Simulation summary

Compound; Space group; System; Theory; Result; experiment
cubic SrGa₃; Pm3̄m; -; DFT-PBEsol; "shear modulus (Hill average) 32.73 GPa; Young's modulus (Hill average) 79.14 GPa; elastic constant C11 81.23 GPa; elastic constant C12 27.37 GPa; elastic constant C44 37.28 GPa; Poisson's ratio (Hill average) 0.209"; -
rhombohedral ordered SnS₁.₇₅Se₀.₂₅; R3m; uniaxially strained by -1.2% along [112̄0]; DFT-PBEsol; computed band gap 0.82 eV; -
orthorhombic ScFe₃Pt₃P₄; Amm2; AFM, alternating (001) planes; DFT-r2SCAN; net moment 0.00 μB per atom; -
tetragonal TiVHg; I4mm; -; DFT-PBEsol; volume 16.5 Å³ per atom; -
α-lithium aluminate; R3̄m; (0001) biaxial strain, ε = -1.2%; DFT-PBEsol; volume 7.9 Å³ per atom; unstrained LiAlO2 (P41212): volume = 10.43 Å³/atom (345 K, diffraction)
orthorhombic Sc₂HfGeO₇; Cmc2₁; at the lattice parameters of Sc₂TiGeO₇; HSEsol; computed band gap 4.70 eV; -
monoclinic Ta₂W₃N₅; Cm; (010) biaxial strain, ε = +3%; DFT-PBEsol; "density of states within about 0.2 eV of the Fermi level 0.434 states/eV per atom; energy relative to the unstrained cell 44.68 meV/atom; mean in-plane stress, positive in tension 22.11 GPa"; -
monoclinic ordered AlP₀.₅As₀.₂₅Sb₀.₂₅; Cm; -; DFT-PBEsol; mean distance from the Al site to its 4 nearest neighbours 2.466 Å; -